First-principles data

formula, symmetry, system, measured, method, remark, result
Co2Nb3Rh, #8, pressure: 12 GPa, -, optPBE-vdW, -, cell volume per atom 14.1 Å³ per atom
CMn2, #58, uniaxial strain ε = -0.8% along [010], -, PBEsol+DMFT, -, calculated bandgap energy 0.00 eV
Al2LaO6Sc, #164, uniaxial strain ε = +1.5% along [11-20], -, G0W0+BSE, doubtful, exciton binding energy (lowest direct state) 0.625 eV
ordered Sn0.25Si0.75O2, #65, -, -, GW (G0W0 from r2SCAN), -, calculated lowest direct band-gap energy E_dir 6.181 eV
Ge2Ti, #139, -, Ge2Ti (Fddd): volume = 15.97 Å³/atom (diffraction), r2SCAN+SOC, -, cell volume per atom 16.1 Å³ per atom
PdCo3SiGe3, Cm, -, -, HISS, -, calculated bandgap energy 0.00 eV
FeSi3Zr2, #194, -, -, PBEsol, -, formation energy from the elements -0.78 eV atom⁻¹
Ag2CuMn3, #6, -, -, PBEsol, -, density ρ 8.673 g/cc; average nearest-neighbour interatomic distance 2.624 Å; lattice constant a 4.611 Å; unit-cell parameter b 4.476 Å; unit cell dimension c 4.721 Å; cell angle beta (conventional cell) 119.2 °